Crystal  Space group  Case  measured  Theory  Remark  Result
Sr2TiPbO6  Fm-3m  -  -  RPBE  -  computed Eg^dir 2.087 eV
Au7Cu3  C2  -1.5% biaxial strain in the (100) plane  -  GGA-PBE  doubtful: the k-mesh, or the interpolation on it, may be too coarse  density of states N(E) averaged over approximately EF ± 0.2 eV 0.300 states/eV per atom
W3TaS4Se4  P-6m2  -  -  PBE+D3(BJ)  -  crystallographic density Dx 8.609 g/cm³; mean nearest-neighbor separation 2.486 Å; unit-cell edge length a 3.252 Å; lattice parameter c 24.77 Å; average Ta-site bond length (6 nearest neighbors) 2.456 Å
NiPt  R-3m  -  Ni0.5Pt0.5 (alloy, Fm-3m): ordered moment = 0.28 μB (for Ni, magnetic diffuse neutron scattering)  DFT-LDA  -  density of states N(E) averaged over approximately EF ± 0.2 eV 1.645 states/eV per atom; average vF 3.099 10⁵ m/s; spin polarisation near the Fermi level -62.90 %; maximum local spin moment 0.770 μ_B
SnSiO4  I41md  -  -  SevenNet-0 (machine-learned potential)  -  average volume per atom 10.3 Å^3/atom
SnPbO2  Cm  -  -  DFT-LDA  -  ΔHf -1.22 eV/atom
ordered In0.5Al0.5P  P-4m2  uniaxial strain ∥ [001]: +2%, transverse dimensions constant  -  GGA-PBE  -  strain-induced change in total energy 3.035 meV/atom; σ (uniaxial, tension positive) 2.014 GPa
Ge2MoCrTe6  -  2D sheet, uniaxially strained in-plane by +1%, normal to a shortest lattice vector  -  PW91  -  EA 4.79 eV
Al2B4N3P3  P3m1  -  -  r2SCAN meta-GGA  doubtful: it includes the strain energy of another functional's geometry  ΔHf -0.01 eV/atom
OsRuB4  Pmm2  +2% biaxial strain in the (001) plane  -  GGA-PBEsol  -  density of states N(E) averaged over approximately EF ± 0.2 eV 0.218 states/eV per atom; strain-induced change in total energy 14.31 meV/atom; ⟨σ∥⟩ (tension positive) 12.31 GPa
LaAlLu2O6  Amm2  -  -  GGA-PBE  -  average volume per atom 13.1 Å^3/atom
Ti2TaMoSi4  Pmm2  -  -  PET-OMat-S (machine-learned potential)  -  G_VRH 63.38 GPa; E_Hill 167.7 GPa; Voigt-Reuss-Hill Poisson ratio ν_VRH 0.323; longitudinal sound speed in the polycrystalline material 6.026 km/s; polycrystalline transverse sound velocity 3.080 km/s; elastic Debye temperature θD 415.9 K
cubic rhenium trioxide  -  +1.5% biaxial strain parallel to (110), zero out-of-plane strain  -  WC  without LO-TO splitting  top zone-centre optical mode 693 cm^-1
ordered Ga0.5Al0.5N  P3m1  -  -  SevenNet-0 (machine-learned potential)  -  average volume per atom 11.2 Å^3/atom
BaMnPAs  I4/mmm  -1.6% biaxial strain in the (110) plane  -  PET-OMat-S (machine-learned potential)  -  strain-induced change in total energy 4.823 meV/atom; ⟨σ∥⟩ (tension positive) -2.274 GPa
W3Nb  P2/m  -  -  revTPSS  -  density of states N(E) averaged over approximately EF ± 0.2 eV 0.370 states/eV per atom; average vF 7.696 10⁵ m/s
WNb6  Fmmm  uniaxial strain ∥ [100]: +2.4%  -  GFN1-xTB (tight binding)  -  average volume per atom 18.7 Å^3/atom
cadmium diarsenide (CdAs2)  I4122  biaxially strained by +1% in the (001) plane  -  PBEsol+D3(BJ)  -  average volume per atom 23.6 Å^3/atom
CaZnTe2  R-3m  -  -  vdW-DF-cx  -  electron effective mass m* 0.24 m_0
rammelsbergite (nickel diarsenide)  -  -  density = 7.088 g/cm³ (marcasite, 298 K), a = 4.79 Å (oP6, on the paper's own axes)  DFT-LDA  -  crystallographic density Dx 7.406 g/cm³; mean nearest-neighbor separation 2.309 Å; unit-cell edge length a 4.676 Å; lattice constant b 5.702 Å; lattice parameter c 3.507 Å; shortest interatomic distance involving Ni 2.309 Å
LiHNb2O6  R3  at 6 GPa  -  GGA-PBE  doubtful  electron effective mass m* 1.53 m_0
LiNbTeO6  R3  -  -  PET-OMat-S (machine-learned potential)  -  G_VRH 90.11 GPa; E_Hill 213.3 GPa; elastic stiffness coefficient c11 216.3 GPa; elastic stiffness coefficient c12 21.65 GPa; elastic stiffness coefficient c13 77.37 GPa; elastic stiffness coefficient c33 241.2 GPa
Hf2Ti2AlN5  Imm2  -  -  MACE-MPA-0 (machine-learned potential)  -  lowest zone-center optical phonon frequency (negative if imaginary) 89.10 cm^-1
MnCo  Pm-3m  biaxially strained by -1.5% in the (111) plane  -  MEAM (force field)  -  strain-induced change in total energy 5.354 meV/atom; ⟨σ∥⟩ (tension positive) -5.094 GPa